| Crystal | Space group | System | Theory | Remark | Result | experiment |
|---|---|---|---|---|---|---|
| Pd₂Mg₅ | No. 194 | (101̄1) facet | r²SCAN | - | surface energy per unit area 1.01 J/m2 | - |
| Zr₃SiO | No. 63 | (130) facet | r2SCAN+rVV10 | - | surface energy per unit area 1.78 J/m2 | - |
| BiAg₃Te₄ | No. 2 | (012) facet | r2SCAN+rVV10 | - | surface energy per unit area 0.44 J/m2 | - |
| GaPd₁₂Mn₃ | No. 123 | - | r²SCAN | - | formation enthalpy -0.38 eV per atom | - |
| C₁₂N₂F₁₀ | No. 15 | (110) facet | r2SCAN+rVV10 | - | surface energy per unit area 0.17 J/m2 | - |
| Bi₂Tl₃Cs | No. 191 | - | r2SCAN+rVV10 | - | magnetic moment 0.00 μB/atom | - |
| MoZnSr₂O₆ | No. 87 | - | derived from HSE06, and from the study of doping limits (r2SCAN, against HSE06's band edges) | - | energy difference between the n-type and p-type doping limits 2.07 eV | - |
| Ni₅Fe₄ | No. 139 | neutral nickel vacancy (V_Ni) | r²SCAN | - | change in net spin moment caused by a single vacancy -0.41 μ_B | - |
| NbGe₂ | No. 180 | (112̄1) facet | RPBE | - | ΔE_N (RPBE) -0.38 eV | - |
| CaMn2Sb2 | P-3m1 | - | r2SCAN+rVV10 | - | crystal density 5.03 g/cm³; decomposition energy ΔEd (compound minus competing phases) -42 meV atom⁻¹; E_coh 3.57 eV per atom | - |
| Mn₂YbSb₂ | No. 164 | (101̄2) facet | r²SCAN | - | electron work function 4.13 eV | - |
| Ir₂Ru | No. 164 | neutral iridium vacancy (V_Ir), μ_Ir at the Ir-rich limit | r²SCAN | - | E_f 2.25 eV | - |
| Pd₇Sr₂ | No. 166 | - | r²SCAN | the magnetic order is undecided | magnetic moment 0.05 μB/atom | - |
| clinopyroxene ScNaGe₂O₆ | - | - | TASK | - | calculated energy difference ΔEg between the smallest direct and fundamental band gaps in TASK 0.05 eV | - |
| ZrAl3-type Pd₃Mg | - | (116) facet | r²SCAN | - | surface energy per unit area 1.53 J/m2 | - |
| PuIr3B2 | P6/mmm | - | r²SCAN | - | formation enthalpy -0.67 eV per atom | - |
| tetragonal CaSi₂ | - | - | r²SCAN | - | magnetic moment 0.00 μB/atom | - |
| Pm16CrSe7O48 | P-1 | - | r²SCAN | - | formation enthalpy -2.54 eV per atom | - |
| Bi₂Sr₃Se₆ | No. 166 | - | r2SCAN+rVV10 | - | crystal density 5.85 g/cm³; decomposition energy ΔEd (compound minus competing phases) 32 meV atom⁻¹; E_coh 3.94 eV per atom | - |
| CaGe | No. 63 | - | GGA-PBEsol | - | average volume per atom 24.0 Å^3/atom | - |
| Ru₂P | No. 62 | hydrogen in an interstitial position (Hᵢ) | r²SCAN | in a cell of 24 atoms | binding energy of a single interstitial H atom -0.81 eV; relaxation volume of one H interstitial 4.7 Å³ | - |
| CuBa₂O₂I | No. 11 | - | r²SCAN | - | average volume per atom 28.5 Å^3/atom | volume 28.10 Å³/atom (diffraction) |
| Al₄SrO₇ | No. 15 | (100) facet | r²SCAN | - | valence band maximum below the vacuum level 5.47 eV | - |
| Nb₂ThN₄ | No. 63 | neutral nitrogen vacancy (V_N) | r²SCAN | - | change in net spin moment caused by a single vacancy 0.00 μ_B | - |